DFT results

Crystal; Space group; System; lab value; Method; Remark; Average volume per atom [Å³/atom]
O4SiTi; Cmmm; -; -; rigid-ion Morse (force field); -; 9.4
AlC2MgMo4; P-6m2; -; -; r2SCAN; -; 13.8
bcc Ta; -; -1% isotropic strain within the (111) plane; unstrained Ta (Im-3m): volume 18.06 Å³/atom (diffraction); PBEsol; -; 17.5
As4CdGe2Mg; I-4; P = 2 GPa; -; vdW-DF2; -; 27.0
Al5Sb3Se3; Pmm2; -; -; HSE06; -; 28.5
Au2GeS4Zn; I-42m; -; -; r²SCAN+SOC; -; 21.1
CuTi3; Pm-3n; -; CuTi3 (P4/mmm): volume 15.53 Å³/atom (diffraction); PET-OMAD-S (machine-learned potential); -; 14.9
BNi2Rh3Ti3; P-62m; -; -; PBEsol; -; 12.4
Cu2Ni; P-3m1; -; -; SevenNet-l3i5 (machine-learned potential); -; 11.3
CaS3Sn2; I4/mmm; -; -; HSE06; -; 24.3
chalcopyrite CuInTe2; -; uniaxial strain ∥ [100]: -1%; unstrained CuInTe2 (I-42d): volume 29.33 Å³/atom (diffraction); SCAN+rVV10; -; 29.4
Ag2Se; P212121; -; volume 19.86 Å³/atom (290 K, diffraction); PBEsol; -; 19.1
Li2PRb; R-3m; -; -; r2SCAN; -; 23.6
PdV; Pmma; -; -; r2SCAN; -; 13.9
Ga2MgN4Pb; I-42m; -; -; PET-OMAD-S+D3(BJ) (machine-learned potential); -; 12.8
C15 LaCo2; Fd-3m; -; -; optPBE-vdW; doubtful; 16.4
3R β-CCuNS; R3m; -; CCuNS (Pbca): volume 16.53 Å³/atom (diffraction); BLYP; -; 18.7
AgAlCuZn; F-43m; -; -; mBEEF; -; 14.2
LaNi2Ga; R-3m; -; -; PET-OMat-S (machine-learned potential); -; 18.3
Ga2Al2BP5; R3m; -; -; PBEsol; -; 18.5
C2SiTa2V; I4mm; -; -; r2SCAN; -; 13.0
MgCu2Ga; C2/m; -; -; PET-OMAD-S (machine-learned potential); -; 13.8
RuY3Zn2; P4/mmm; -; -; TPSS; -; 21.2
LiY2AuO2Te2; P-4m2; +2.4% uniaxial strain along [100]; -; HSE06; -; 19.9